First-principles data

When a (010)-oriented CaC2-II surface [C2/c, no. 15] (6.1 Å thick film) is calculated with DFT (LDA), the conduction band minimum below the vacuum level is 3.23 eV.
We ran DFT-PBE on a neutral N vacancy (next to 6 In) in ScIn3N4 [Pm-3m, no. 221] (32 atoms/cell) and found that its calculated electronic gap between occupied and empty levels is 0.000 eV.
We ran DFT-PBEsol on a (11-20)-oriented TaWN2 surface [P3m1, no. 156] (4.5 Å thick film) and found that its work function φ is 3.53 eV.
When an Ag dopant on a Pb site in orthorhombic PbO (site fraction 1/16) is calculated with MACE-MPA-0 (machine-learned potential) (remark: doubtful: it includes the strain energy of another functional's geometry), the substitution energy E_sub is 2.37 eV.
We ran DFT-PBEsol on Al substituting for Si (next to 2 Si, 4 Ti and 3 Zr) in ZrTiSi2 [Pmn21] (1 in 16) and found that its substitution energy E_sub is 0.96 eV.
We ran DFT-PBE on a neutral Ge vacancy in SnGeSi6 [P-42m] (32-atom cell) and found that its average outward relaxation of the first-neighbor shell around the defect is -0.302 Å and its maximum host-atom displacement is 0.552 Å.
When a neutral Pd vacancy (next to 4 Se and 2 Te) in Pd2TeSe3 [Pc, no. 7] (24-atom cell, μ_i = μ_i(pure element)) is calculated with DFT-PBE (remark: doubtful: it includes the strain energy of another functional's geometry), the E_f is 0.57 eV.
When the (11-20) surface of InGaBP3 [P3m1] (3.7 Å film) is calculated with DFT-PBEsol, the conduction band minimum below the vacuum level is 3.91 eV.
We ran DFT-PBE on a (100)-oriented WRuO4 surface [Cmmm, no. 65] (3.4 Å thick film) and found that its DOS within ~0.2 eV of E_F is 1.028 states/eV per atom.
When a neutral S vacancy (site 1 of 4) in WMo3S8 [Pmm2, no. 25] (24-atom cell, μ_i = μ_i(pure element)) is calculated with MACE-MPA-0+D3(BJ) (machine-learned potential), the E_f is 3.18 eV.
We ran PBE+D3(BJ) on TiVTe4 [P2/m] and found that its magnetic moment per atom is 0.21 Bohr magnetons per atom.
When a 2D form of Bi2S3 is calculated with DFT-PBE, the length of lattice vector a is 4.050 Å, the cell length b is 7.019 Å, the average nearest-neighbor distance ⟨d_NN⟩ is 2.796 Å, the thickness t measured between outermost atomic centres is 6.637 Å and the average distance between S and its 3 nearest neighbours is 2.831 Å.
We ran PBE+D3(BJ) on InGaSe2 [R3m, no. 160] and found that its wavenumber of the lowest-lying optical phonon at the Brillouin zone centre (negative if imaginary) is 46.32 cm^-1.
When an Ag dopant on a Zn site (site 4 of 4) in MgZn2O3 [P3m1, no. 156] (site fraction 1/12) is calculated with r2SCANh (remark: doubtful), the net spin magnetisation per cell is 0.001 μB and the largest atomic spin magnetic moment is 0.001 μB.
When a 2D form of WMoSe4 [C2/m, no. 12] (2 ML) is calculated with optB88-vdW, the calculated E_gap is 1.13 eV. Experimentally, Mo0.5W0.5Se2 (monolayer, P63/mmc) has an optical gap of 1.63 eV (monolayer, 12 K, photoluminescence).
When the (10-11) surface of Ni6MoSi6 [P6/mmm] (3.7 Å film) is calculated with MACE-MPA-0 (machine-learned potential), the surface energy per unit area is 1.76 J/m^2.